## Cu3AgGe2S4Se2 (P1)
PET-OMat-S (machine-learned potential) results
E_f: -0.28 eV per atom

## zinc aluminum tin nitride ZnAl2SnN4 (#6), (001) biaxial strain, ε_∥ = +2%, ε_⊥ = 0
PET-MAD-S 1.6 (machine-learned potential) results
elastic strain energy: 12.30 meV/atom
mean in-plane stress σ_∥ (positive = tensile): 7.956 GPa

## intermetallic Ag12Al5Zn (#189)
GAM results
E_f: 0.02 eV per atom

## LaP2 (lanthanum diphosphide) (#225)
DFT-PBEsol results
density of states within about 0.2 eV of the Fermi energy: 0.985 states/eV per atom
mean magnitude of the group velocity on the Fermi surface: 5.544 10⁵ m/s

## P3-type NaVS2, uniaxially strained by +2% along [11-20]
DFT-r2SCAN results
remark: not the ground state
spin polarization P close to the Fermi level: 100 %

## thallium manganese lead fluoride Tl4MnPbF12 (#166), pressurized to 6 GPa
vdW-DF-cx results
harmonic average of the effective mass of holes over crystal directions: 1.648 m₀
largest local spin magnetic moment μ_spin: 2.605 μB

## barium scandium cobalt oxide BaScCoO6 (#149)
DFT (LDA) results
remark: doubtful: it includes the strain energy of another functional's geometry
E_f: -2.05 eV per atom

## baddeleyite-type titanium(IV) oxide (#14), uniaxially strained by +2% along [010]
DFT-r2SCAN results
elastic strain energy: 3.493 meV/atom
tension-positive uniaxial stress: 6.011 GPa

## C22H2F10O2Se3 (#2)
rVV10 results
G_H: 3.32 GPa
Young's modulus (Voigt–Reuss–Hill average): 9.13 GPa
Poisson's ratio from the Hill-averaged bulk and shear moduli: 0.376

## intermetallic TiNbRu2Co2 (#44), biaxially strained by +2.25% in the (010) plane
DFT (LDA) results
density of states within about 0.2 eV of the Fermi energy: 1.281 states/eV per atom

## Ag2AsOF5 (#44)
DFT-PBEsol results
V/N: 17.1 Å³ per atom

## manganese aluminum silicide Mn3Al2Si (#65)
PET-OMat-S (machine-learned potential) results
bulk modulus B: 134 GPa

## strontium iridium oxide Sr6IrO (#162)
vdW-DF2 results
V/N: 39.6 Å³ per atom

## intermetallic CaIr2Pb7 (#139)
PET-OMat-S (machine-learned potential) results
G_H: 17.13 GPa
Young's modulus (Voigt–Reuss–Hill average): 47.03 GPa
elastic tensor component C11: 85.73 GPa
elastic tensor component C12: 62.78 GPa
elastic tensor component C13: 43.98 GPa
elastic tensor component C33: 83.11 GPa

## copper hafnium fluoride CuHfF6 (#148)
DFT-r2SCAN results
net magnetization: 0.12 μB/atom

## Cs2PtI6 (cesium hexaiodoplatinate(IV)) (#225), biaxially strained by +0.75% in the (111) plane
DFT-r2SCAN results
calculated lowest direct band-gap energy E_dir: 0.794 eV
expt.: unstrained Cs2PtI6 (Fm-3m): band gap 1.3 eV (powder, experimental gap)

## MgCd2Sc6Al3 (C2/m)
DFT-PBEsol results
E_f: -0.36 eV per atom

## calcium gold arsenide CaAuAs (#187)
SCAN+rVV10 results
E_f: -1.05 eV per atom

## magnesium tin oxide MgSnO2 (#107)
rev-vdW-DF2 results
E_f: -2.02 eV per atom

## As2OS2 (#12)
r2SCAN+D3(BJ) results
V/N: 18.9 Å³ per atom

## Fe3Sn (P63/mmc), +0.5% biaxial strain in the (10-10) plane
TM results
density of states within about 0.2 eV of the Fermi energy: 0.596 states/eV per atom
spin polarization P close to the Fermi level: -1.59 %
largest local spin magnetic moment μ_spin: 2.312 μB
expt.: unstrained Fe3Sn (P63/mmc): ordered moment 2.27 μB (single crystal, for Fe, 2 K, SQUID saturation magnetisation per Fe)

## molybdenum vanadium telluride Mo2VTe6 (#12)
PBEsol+DMFT results
maximum long-time d-shell magnetic moment in the paramagnetic phase: 1.973 μB
maximum instantaneous local moment of a d shell: 2.477 μB

## scandium cobalt boride ScCo3B2 (#191), under +2.25% shear between [11-20] and [0001]
DFT-r2SCAN results
calculated VBM–CBM gap: 0.00 eV

## gallium indium oxide GaInO3 (#10)
DD-RSH-CAM results
calculated lowest direct band-gap energy E_dir: 3.788 eV
expt.: GaInO3 (β-Ga2O3 type, C2/m): band gap 3.3 eV (approximate)